Benchmark for C11H8N2 (Fdd2)

Volume. Calculations give 9.75 Å³/atom with r2SCAN+rVV10. Measurements give 10.32 Å³/atom (153 K, diffraction).